Computed values

## BaIrRhB2 (F222, orthorhombic)
HSEsol results
electronic density of states near the Fermi level (within about 0.4 eV): 0.173 states/eV per atom

## Ca2Li3Ga (Cm, monoclinic)
r2SCAN results
volumetric mass density: 1.898 g/cc
avg. NN distance r_NN: 2.835 Å
a: 10.85 Å
b-axis length: 4.949 Å
c lattice constant: 7.693 Å
angle β between the conventional lattice vectors a and c: 133.7 deg

## Ba3MgO (Pm-3m, cubic)
AM05 results
V/N: 33 Å³/atom

## ordered In0.25Ga0.75Te0.5Se0.5 (R3m, rhombohedral)
r²SCAN+D3(BJ) results
V/N: 29 Å³/atom

## K2PtCl4 (P4/mmm, tetragonal)
PBEsol results
V/N: 28 Å³/atom
experiment: volume = 29.23 Å³/atom (diffraction)

## SnPdTe3S (Cm, monoclinic)
rVV10 results
remark: without LO-TO splitting
highest phonon wavenumber at q = 0 (without LO–TO splitting): 199 cm-1

## W3Al4 (I4/mmm, tetragonal), fixed W3Si4 cell
PBEsol results
electronic density of states near the Fermi level (within about 0.2 eV): 0.676 states/eV per atom

## AlSiS3 (P-31m, trigonal)
HISS results
θ_D^el: 544.2 K

## TiNiCuAl (F-43m, cubic)
PBEsol results
bulk modulus: 165 GPa

## La4NiIn3 (Pmm2, orthorhombic)
PBEsol+DMFT results
long-time d-shell moment in the paramagnet (maximum over sites): 0.066 μB
highest instantaneous on-site magnetic moment of the d electrons: 1.011 μB
quasi-particle mass in units of the bare band mass: 1.041

## PtAl4 (R-3m, rhombohedral)
r²SCAN+SOC results
calculated E_gap: 0.0 eV

## Hf2Mn3Ga (R-3m, rhombohedral), ε_biax = +1% in the (0001) plane
r2SCAN results
electronic density of states near the Fermi level (within about 0.2 eV): 0.814 states/eV per atom
energy difference ΔE with respect to the unstrained lattice: 3.360 meV atom⁻¹
half-trace of the in-plane stress tensor (compression negative): 3.752 GPa

## Y2CuAgC (P4/mmm, tetragonal)
HSE06 results
electronic density of states near the Fermi level (within about 0.2 eV): 0.589 states/eV per atom
Voigt–Reuss–Hill shear modulus: 39.76 GPa
polycrystalline Young's modulus (Hill): 104.2 GPa
elastic stiffness c11: 185.4 GPa
elastic stiffness c12: 41.46 GPa
elastic stiffness c13: 47.15 GPa

## RuIn3 (P42/mnm), +2.4% biaxial strain in the (110) plane
r2SCAN results
remark: without LO-TO splitting
highest phonon wavenumber at q = 0 (without LO–TO splitting): 254 cm-1

## Ti4PdPt3Ge4 (P-43m)
PBEsol results
calculated minimum vertical band gap: 0.874 eV

## LiSr2AgO4 (P4/mmm)
r2SCAN results
remark: doubtful: two programs disagree under PBEsol
harmonic mean of the directional hole effective masses: 1.032 m_0